formula, space group, measured, theory, remark, result
FeCoSi, P3̄m1, -, r2SCAN+rVV10, -, largest atomic moment 2.91 μB; magnetisation 1.10 T; size of the spin polarisation at Fermi level 100 %; lead of parallel spins over the best other order 72 meV per magnetic atom
YbMnSb2, P4/nmm, "YbMnSb2 (orthorhombic Pnma): ordered moment = 3.17 μB (single crystal, for Mn, single-crystal neutron diffraction)", DFT-r2SCAN, -, largest atomic moment 4.05 μB; magnetisation 0.00 T; size of the spin polarisation at Fermi level 0.0 %; lead of parallel spins over the best other order -201 meV per magnetic atom
vanadium(II) fluoride, Pa3̄, -, r2SCAN+U+rVV10, the magnetic order is undecided, largest atomic moment 2.29 μB; magnetisation 0.00 T; lead of parallel spins over the best other order 0.0 meV per magnetic atom
CsMnFeTe3, C2/m, -, r2SCAN+rVV10, -, largest atomic moment 4.02 μB; magnetisation 0.00 T; lead of parallel spins over the best other order -335.6 meV per magnetic atom
CuFeF₆, P2/c, -, DFT-r2SCAN, -, largest atomic moment 3.86 μB; magnetisation 0.00 T; lead of parallel spins over the best other order -58 meV per magnetic atom
BaZnRuO₅, P1̄, -, DFT-r2SCAN, -, largest atomic moment 1.00 μB; magnetisation 0.22 T; size of the spin polarisation at Fermi level 100 %
KCo₂F₆, F4̄3m, -, r2SCAN+U, -, largest atomic moment 3.12 μB; magnetisation 0.09 T; lead of parallel spins over the best other order -115 meV per magnetic atom
RbCoO₂, Ima2, -, r2SCAN+U, -, largest atomic moment 2.72 μB; magnetisation 0.00 T; lead of parallel spins over the best other order -316 meV per magnetic atom
Ca₅Cu₂O₄Cl₆, I4/mmm, -, r2SCAN+rVV10, -, largest atomic moment 0.50 μB; magnetisation 0.00 T; lead of parallel spins over the best other order -82 meV per magnetic atom
BaU₂Te₄, Cmcm, -, DFT-PBE, -, largest atomic moment 2.61 μB; magnetisation 0.27 T; size of the spin polarisation at Fermi level 94 %; lead of parallel spins over the best other order 19 meV per magnetic atom
CrVN2, P4/mmm, -, DFT-r2SCAN, -, largest atomic moment 2.25 μB; magnetisation 0.41 T; size of the spin polarisation at Fermi level 73 %; lead of parallel spins over the best other order -187 meV per magnetic atom
Li₂Lu₂FeO₅, P2₁/m, -, DFT-r2SCAN, the magnetic order is undecided, largest atomic moment 3.29 μB; magnetisation 0.00 T; lead of parallel spins over the best other order -1 meV per magnetic atom
4H-barium ruthenate, -, "BaRuO3 (3C cubic perovskite, Pm-3m): saturation moment per atom = 0.16 μB", DFT-r2SCAN, -, largest atomic moment 0.94 μB; magnetisation 0.00 T; size of the spin polarisation at Fermi level 0.0 %; lead of parallel spins over the best other order -9 meV per magnetic atom
PbOsF₆, P1̄, -, DFT-r2SCAN, -, largest atomic moment 1.00 μB; magnetisation 0.00 T
CsRhF₇, R3, -, DFT-r2SCAN, -, largest atomic moment 1.15 μB; magnetisation 0.21 T; lead of parallel spins over the best other order 2 meV per magnetic atom
GdCo₃Al₂, P6/mmm, -, DFT-r2SCAN, -, largest atomic moment 7.30 μB; magnetisation 0.64 T; size of the spin polarisation at Fermi level 61 %; lead of parallel spins over the best other order -50.9 meV per magnetic atom